formula, symmetry, case, experiment, method, calculated band gap Eg [eV]
Hf3O5(TeO3), P-3, -, -, HSE06 hybrid DFT, 5.8
K2MgSiS4, P4/nbm, -, -, r2SCAN+rVV10, 3.5
Ga6Ge2BiAs3, Cm, -, -, r2SCAN meta-GGA, 0.0
Cs2BaF4, I4/mmm, -, -, HSE06 hybrid DFT, 7.0
CsTlZnB2O5, P1, -, -, HSE06 hybrid DFT, 4.6
BeSiN2, I-42d, -, -, HSE06 hybrid DFT, 6.3
Rb3Ba5TiNb3O15(O2), P1, -, -, HSE06 hybrid DFT, 5.4
ordered Sb2Se1.5S1.5, Pmc2_1, -, "Sb2Se1.5S1.5 (alloy, Pnma): band gap = 1.33 eV (nanostructure, optical absorption)", r2SCAN+rVV10, 1.1
Li4Cu6Mg2As4S13, I-42m, -, -, HSE06 hybrid DFT, 2.5
Ag3SbSe4, I-42m, -, -, HSE06 hybrid DFT, 0.5
ZnGaPS, Pca21, -, -, HSEsol, 2.9
Ag16In16TeSe16S15, P2, -, -, HSEsol, 1.1
Cs2W2O7, P-1, -, -, HSE06 hybrid DFT, 6.1
CaB3N, P4/mbm, -, -, HSE06 hybrid DFT, 0.2
Cd(OH)2, Cm, -, "Cd(OH)2 (P-3m1): band gap = 4.45 eV (nanostructure, 40 nm, optical absorption)", HSE06 hybrid DFT, 3.4
K2TeO4, Pbcn, -, -, HSE06 hybrid DFT, 4.0
Sr3MgZnAs2Se2, R3m, start: r²SCAN, -, GW (G0W0 from r2SCAN), 2.1
SnTe2, I4/mcm, -, -, r2SCAN+rVV10, 0.0
ScNi3Al2, P-3m1, -, -, r2SCAN meta-GGA, 0.0
Zr3TaC4, C2/m, -, -, r2SCAN meta-GGA, 0.0
GaAl3B5, P-6m2, -, -, r2SCAN meta-GGA, 0.0
SiC, Pbam, -, "SiC (4H polytype, P63mc): band gap = 3.26 eV", GW (G0W0 from r2SCAN), 3.6
Be2B2O5, P21, -, -, HSEsol, 10.1
ordered Ge0.4Si0.6, P4_12_12, -, -, HSE06 hybrid DFT, 1.9